| Compound | Space group | Case | Theory | Volume per atom [Å³ per atom] | measured |
|---|---|---|---|---|---|
| ordered CdSe₀.₅Te₀.₅ | R3m, No. 160 | under biaxial strain of +1.5% in the (0001) plane | r2SCAN+D4 | 32.2 | - |
| hcp gold | - | - | RPBE | 18.6 | volume = 17.77 Å³/atom (diffraction) |
| Zr₂SrBaO₆ | Amm2, No. 38 | under biaxial strain of +2% in the (001) plane | MACE-MPA-0 (machine-learned potential) | 15.5 | - |
| CdMgSSe | R3m, No. 160 | +1.5% axial strain in the [112̄0] direction | PET-OMat-S+D3(BJ) (machine-learned potential) | 25.5 | - |
| ordered Ge₀.₅Si₂.₅C | R3m, No. 160 | under biaxial strain of +1% in the (0001) plane | GGA-PBEsol | 14.5 | - |
| ordered Cd₀.₇₅Hg₀.₂₅S | Cm, No. 8 | - | GGA-PBEsol | 24.9 | - |
| germanium (Ge) | - | - | PET-MAD-S 1.6 (machine-learned potential) | 23.0 | volume = 22.64 Å³/atom (298 K, diffraction) |
| LaYGa2O6 | R32 | +2% uniaxial strain along [0001] | GGA-PBEsol | 11.5 | - |